First-principles data

At the PBE level, the anatase titanium(IV) oxide(100) surface (thickness t = 5.7 Å) shows a computed lowest direct bandgap of 2.588 eV. Experimentally, bulk TiO2 (anatase, I41/amd) has a smallest direct gap of 3.98 eV (experiment quoted from earlier work).
At the PBE level, the Au3In2Sb(010) surface [C2/m] (thickness t = 10.5 Å) shows a work function φ of 4.08 eV.
At the WC level, HfZr2TiS8 [C222] shows an atomic volume of 21.9 A^3/atom.
At the PBE+D3(BJ) level, neutral antisite Te on the Se sublattice (Te_Se) (site 2 of 7) in Nb4Se7Te [P3m1] (36-atom supercell, elemental reference states) shows an energy of formation of 0.63 eV.
At the r2SCAN level, a neutral Si vacancy (next to 1 Si and 3 Sn) in SnSi3 [R-3m] (32-atom cell) shows a density of electronic states g(E) within roughly 0.4 eV on either side of the Fermi level of 0.162 states/eV per atom.
At the LDA level, the theta-aluminum(III) oxide(001) surface (thickness t = 11.0 Å) shows a computed Eg of 2.58 eV. Experiment gives bulk Al2O3 (θ, C2/m) a band gap of 7.4 eV.
At the PBEsol level, a vanadium substitutional on Sn (site 1 of 2) in MgCdSn2O6 [R3] (1 in every 8 substituted) shows a net μ_spin per cell of 0.926 μB and a maximum site-projected spin moment of 0.666 μB.
At the r2SCAN level, TiHf2NbSi4 [Pmmm] shows a computed Eg of 0.00 eV.
At the r2SCAN level, the W2GeSi(11-20) surface [P-6m2] (thickness t = 9.4 Å) shows a computed Eg of 0.00 eV.
At the PBEsol level, a (100)-oriented surface of AlPO4 (aluminium orthophosphate) [I-4] (thickness t = 10.1 Å) shows an avg. NN distance rNN of 1.585 Å, a distance between the top and bottom atomic planes of the slab of 9.280 Å and a shortest nearest-neighbor distance of 1.468 Å.
According to r2SCAN, Al6As5Sb [P3m1] (remark: doubtful: it includes the strain energy of another functional's geometry) has a heat of formation of -0.54 eV per atom.
At the r2SCAN level, the TaNb2N3(010) surface [Cm] (thickness t = 5.9 Å) shows a work function φ of 4.25 eV.